Computed values

1. Ta in Im-3m, (110) surface, 9.3 Å film: optB88-vdW work function 5.14 eV; vs measured: work function = 4.8 eV (single crystal, (110) face, linear temperature fit extrapolated to 0 K, thermionic emission)
2. Fe2AsCl in P4mm, sheet, 1 layer: PBE+D3(BJ) (remark: doubtful) work function 5.22 eV
3. FeTeS in Pmn21, (010) surface, 14.6 Å film: GGA-PBEsol (remark: doubtful) work function 4.84 eV
4. ordered W0.5Mo0.5O3 in No. 38, two-dimensional crystal, 2L: LDA (remark: doubtful) work function 8.26 eV
5. TiSi in No. 225, (110) surface, film thickness 8.9 Å: GGA-PBEsol work function 4.49 eV
6. LuAuGe in No. 186, (11-20) surface, film thickness 6.5 Å: r²SCAN (remark: doubtful) work function 4.37 eV
7. Pt2GeSi in Pmc21, (010) surface, 11.9 Å film: GGA-PBE work function 4.56 eV
8. GeBi2Se2Te2 in No. 166, (10-11) surface, film thickness 7.1 Å: GGA-PBEsol work function 4.83 eV
9. PbGeCSi in No. 156, (11-20) surface, film thickness 5.7 Å: optB88-vdW work function 5.01 eV
10. FeNiB2 in No. 31, (010) surface, film thickness 5.1 Å: BLYP work function 3.99 eV
11. Lu3Pt2NiBi3 in Imm2, (010) surface, 13.7 Å film: GGA-PBEsol work function 3.70 eV
12. fluorite-type CoSi2 in No. 225, (110) surface, film thickness 5.6 Å: LDA work function 5.12 eV; vs measured: CoSi2 (Fm-3m): work function = 4.4 eV (approximate mid-value of reported values)
13. V2W3 in No. 12, (110) surface, film thickness 4.1 Å: GGA-PBEsol work function 4.48 eV
14. TiVO4 in Cmmm, (010) surface, 13.2 Å film: GGA-PBE work function 5.39 eV
15. CrB-type NbB, (001) surface, film thickness 9.5 Å: GGA-PBEsol work function 3.49 eV; vs measured: NbB (Cmcm): work function = 3.61 eV (298 K)
16. ordered Hf0.5Zr0.5Si in No. 14, (100) surface, film thickness 12.2 Å: GGA-PBEsol work function 4.37 eV
17. Ag, (10-10) surface slab, roughly 10 Å in thickness, outermost Ag sites occupied by Au: GGA-PBEsol work function 4.97 eV
18. ordered W0.5Mo0.5 in No. 65, (100) surface, film thickness 7.9 Å: rVV10 work function 4.38 eV
19. TaWMo in No. 156, (11-20) surface, film thickness 4.5 Å: GGA-PBE work function 4.51 eV
20. ReSTe in F-43m, (001) surface, 10.2 Å film: GGA-PBE work function 4.62 eV
21. Bi2InSbS2Te4, Pb_Bi defect (site 2 of 2) in a sheet, 1-in-4 replacement: GGA-PBE work function 5.36 eV
22. Cu3Au-type TiPt3, (111) surface, film thickness 11.3 Å: optB88-vdW work function 5.43 eV; vs measured: work function = 5.02 eV (single crystal, (111) face, ultraviolet photoelectron spectroscopy)
23. Au9HgSn2 in No. 5, (100) surface, film thickness 13.1 Å: PBE+D3(BJ) work function 4.66 eV
24. HfSnS2Se2 in No. 12, two-dimensional crystal, 1-layer: PBE+D3(BJ) work function 5.87 eV
25. Ni2ZnGa, (110) film, about 8 Å thick: r²SCAN work function 4.81 eV
26. MnP-type PtSi, (001) surface, film thickness 8.9 Å: GGA-PBE work function 4.81 eV; vs measured: PtSi (Pnma): work function = 4.97 eV
27. orthorhombic Cu2GeSe3 in No. 44, (100) surface, film thickness 8.0 Å: GGA-PBE (remark: doubtful) work function 5.03 eV
28. ordered GeS0.5Se1.5, neutral V_Se defect (site 3 of 3) in a sheet, 36-atom supercell: r²SCAN (remark: doubtful) work function 5.23 eV
29. L11 CoPt, (11-20) surface, film thickness 5.3 Å: LDA work function 5.07 eV
30. Ga3Te2Se, Bi substituting for Te (site 4 of 4) in a sheet, 1 in 12: LDA (remark: doubtful: the k-mesh, or the interpolation on it, may be too coarse) work function 5.05 eV
31. graphite (C) in No. 194, two-dimensional crystal, 3L: rev-vdW-DF2 (remark: doubtful) work function 4.46 eV; vs measured: C (monolayer graphene, P63/mmc): work function = 4.52 eV (monolayer, scanning Kelvin probe force microscopy)
32. α-CeIr2Si2, (100) surface, film thickness 6.1 Å: GGA-PBEsol work function 4.26 eV